Q: What does r²SCAN give for Al2IrO6 (space group P321, no. 150)?
A: The magnetic moment is 0.00 μB per atom.

Q: What does r²SCAN give for 6H-BaTcO3?
A: The shear elastic modulus is 74 GPa and the Young modulus is 189 GPa.

Task: estimate the r²SCAN result for the (112) face of Sc3NiC4 (space group Immm, no. 71) (spin polarisation off).
Answer: E_vac − E_F 3.38 eV

Task: estimate the r²SCAN result for CuAuSn (space group I4/mmm, no. 139).
Answer: V/N 18.1 Å³/atom

Task: estimate the r²SCAN result for V5Cr (space group Cmmm, no. 65).
Answer: heat of formation 0.02 eV atom⁻¹

Q: What does r2SCAN+rVV10 give for SiP4Se8 (space group F-43m, no. 216)?
A: The ρ_calc is 4.31 g/cm^3, the energy relative to competing phases is 132 meV atom⁻¹ and the E_coh is 3.16 eV atom⁻¹.

Q: What does r2SCAN+rVV10 give for Ti5Te4 (space group I4/m, no. 87)?
A: The maximum local magnetic moment is 1.07 μ_B, the J_s is 0.00 T, the magnitude of the spin polarisation of the Fermi-level density of states is 0.00 % and the energy change from FM to the most stable non-FM ordering is -27 meV per magnetic atom.

Task: estimate the r²SCAN result for the (10-1) face of InSiS3 (space group P1, no. 1) (remark: perhaps lowered by a distortion).
Answer: γ_surf 0.40 J/m²

Q: What does r²SCAN give for Ba3Ir2O7 (space group I4/mmm, no. 139)?
A: The magnetic moment is 0.00 μB per atom.

Task: estimate the r²SCAN result for Pr4FeSn8 (space group Pmm2, no. 25).
Answer: V/N 27.4 Å³/atom

Q: What does r²SCAN give for the (110) face of NbSi (space group Pnma, no. 62)?
A: The γ_surf is 1.67 J/m².

Task: estimate the HSE06 with independent particles, at long wavelengths result for SrZnAsF (space group P4/nmm, no. 129) (wavelength: 700).
Answer: HSE06 independent-particle refractive index in the long-wavelength limit 2.62 and static-limit birefringence Δn(0) at the HSE06 independent-particle level 0.248

Task: estimate the r²SCAN result for antiperovskite Ni3CdN.
Answer: ρ_calc 9.03 g/cm^3, energy relative to competing phases -88 meV atom⁻¹, E_coh 4.06 eV atom⁻¹ and N(E_F) 0.50 per eV per atom

Q: What does r2SCAN+U give for TiVO4 (space group P2/c, no. 13)?
A: The heat of formation is -2.85 eV atom⁻¹.

Q: What does r²SCAN give for Al2Zr5N3 (space group R-3m, no. 166)?
A: The ρ_calc is 5.92 g/cm^3, the energy relative to competing phases is 50 meV atom⁻¹, the E_coh is 6.35 eV atom⁻¹ and the N(E_F) is 0.38 per eV per atom.

Q: What does r²SCAN give for the (100) face of NaCl-type gallium mononitride?
A: The γ_surf is 1.10 J/m².

Q: What does r²SCAN give for the (116) face of Mn2Fe5Al (space group I4/mmm, no. 139)?
A: The γ_surf is 2.36 J/m².

Q: What does r2SCAN+rVV10 give for CdZnSe2 (space group P-4m2, no. 115)?
A: The V/N is 25.3 Å³/atom.

Task: estimate the r²SCAN result for Ba2Sn2Bi (space group Cmmm).
Answer: heat of formation -0.81 eV atom⁻¹

Task: estimate the r2SCAN+U result for the (101) face of ZnFeRhO4 (space group Imma, no. 74) (remark: may be polar).
Answer: γ_surf 1.61 J/m²

Task: estimate the r²SCAN result for LaMn2Si2 (space group I4/mmm, no. 139).
Answer: maximum local magnetic moment 3.54 μ_B, J_s 0.00 T, magnitude of the spin polarisation of the Fermi-level density of states 0.00 % and energy change from FM to the most stable non-FM ordering -127 meV per magnetic atom
When it is measured, the ordered moment is 2.74 μB (for Mn, 4.2 K, neutron powder diffraction) and the saturation moment per atom is 0.616 μB (ThCr2Si2 type, powder, 4.2 K, at 20 kOe, Faraday method).

Q: What does r²SCAN give for Ru2MoGa (space group Fm-3m, no. 225)?
A: The ρ_calc is 10.79 g/cm^3, the energy relative to competing phases is 63 meV atom⁻¹, the E_coh is 5.44 eV atom⁻¹ and the N(E_F) is 0.54 per eV per atom.

Task: estimate the r2SCAN+rVV10 result for Ag2CdSiTe3Se (space group Cm).
Answer: ρ_calc 5.77 g/cm^3, energy relative to competing phases 41 meV atom⁻¹ and E_coh 3.07 eV atom⁻¹

Q: What does r²SCAN give for Sc5As4Te (space group P63/mmc, no. 194) (remark: the crystal is unstable)?
A: The −ΔE_rxn for H2 uptake is 0.33 eV per molecule.